An ultrathin sheet of Ge2PBr (in-plane strain: +2.4%, biaxial) was studied in DFT-LDA, where its calculated direct gap Eg,dir equals 1.214 eV.
Within r2SCAN meta-GGA, orthorhombic SnGeO4 [#65] ((001)-plane biaxial strain: +1%) is found to have a calculated direct gap Eg,dir of 1.614 eV.
cubic TiBaO3 ((001)-plane biaxial strain: +2.4%) was studied in GW (G0W0 from PBE), where its calculated direct gap Eg,dir equals 2.976 eV. Experimentally, unstrained TiBaO3 (Pm-3m) has a band gap of 3.41 eV (thermal gap from high-temperature equilibrium conductivity (above 600 C), conductivity minimum vs PO2).
Within HSE06@PBE, monoclinic ZrHfO4 [#4] ((100)-plane biaxial strain: +0.8%) is found to have a calculated direct gap Eg,dir of 5.707 eV.
CdZnO2 [P3m1] (+1% uniaxial strain along [0001]) was studied in DFT (PBE) (remark: doubtful: the gap is so narrow that the bands may be crossed or inverted), where its calculated direct gap Eg,dir equals 0.020 eV.
Within PBE0, orthorhombic P2O3 [#56] is found to have a calculated direct gap Eg,dir of 4.269 eV.
Within GW (G0W0 from PBEsol), rhombohedral Al3GaAs3Sb [#160] is found to have a calculated direct gap Eg,dir of 1.145 eV.
Within r2SCAN meta-GGA, tetragonal Ca5OSe4 [#139] (under 2 GPa pressure) is found to have a calculated direct gap Eg,dir of 2.098 eV.
tetragonal Ta2O5 [#139] (under 5 GPa pressure) was studied in HSE06@PBE, where its calculated direct gap Eg,dir equals 3.559 eV. In the lab, Ta2O5 (Amm2) at ambient pressure shows a band gap of 4.0 eV (powder, diffuse reflectance).
Within HSE06 hybrid DFT, monoclinic Nb2TaAsO10 [#6] (uniaxial strain ε = -1% along [010]) is found to have a calculated direct gap Eg,dir of 2.247 eV.
Within DFT-LDA, rhombohedral HfIn2ZnO6 [#148] is found to have a calculated direct gap Eg,dir of 2.138 eV.
rhombohedral AlInZn3O6 [#160] was studied in DFT-LDA, where its calculated direct gap Eg,dir equals 1.269 eV.
Within HSE06@PBE, Sn2GeSiO8 [I-4] (+0.8% biaxial strain in the (110) plane) is found to have a calculated direct gap Eg,dir of 3.306 eV.
hexagonal WSSe [#187] ((0001)-plane biaxial strain: +4.5%) was studied in GFN1-xTB (tight binding), where its calculated direct gap Eg,dir equals 1.137 eV. Experimentally, WSSe (alloy, P63/mmc) has an optical gap of 1.77 eV (1 layer, micro-photoluminescence peak).
Within HSE06@PBE, rock-salt LiCl [#225] (uniaxial strain ε = +1.6% along [001]) is found to have a calculated direct gap Eg,dir of 7.789 eV. When unstrained LiCl (rock salt, Fm-3m) is measured, the band gap is 9.4 eV (mostly low-temperature values).
trigonal AlGa5As6 [#156] (under biaxial strain of +2.4% in the (0001) plane, other dimensions fixed) was studied in HSE06@PBE, where its calculated direct gap Eg,dir equals 0.838 eV.
An ultrathin sheet of WS2 was studied in WC, where its calculated direct gap Eg,dir equals 1.946 eV.
Within HSE06@PBE, trigonal AlGa5P6 [#156] (under biaxial strain of +1% in the (0001) plane, other dimensions fixed) is found to have a calculated direct gap Eg,dir of 1.979 eV.
Within HSE06 hybrid DFT, trigonal Zn2SeTe [#156] is found to have a calculated direct gap Eg,dir of 1.283 eV. When ZnSe0.5Te0.5 (alloy, F-43m) is measured, the band gap is 2.3 eV.
Within PW91, a sheet of NiO2 (-1.5% biaxial strain in its plane) is found to have a calculated direct gap Eg,dir of 1.569 eV.
Within HSE06@PBE, GaAlN2 [P3m1] (+2% uniaxial strain along [0001]) is found to have a calculated direct gap Eg,dir of 3.889 eV.
Within HSE06@PBE, rhombohedral SnCdO3 ((11-20)-plane biaxial strain: +4.5%) is found to have a calculated direct gap Eg,dir of 2.353 eV. Measurements on unstrained SnCdO3 (ilmenite, R-3) find a band gap of 3.07 eV.
AlB3N4 [Amm2] (at 2 GPa) was studied in r2SCAN+rVV10, where its calculated direct gap Eg,dir equals 3.136 eV.
Within HSE06@PBE, tetragonal AgRbO [#139] (initial space group I-4m2) is found to have a calculated direct gap Eg,dir of 2.980 eV.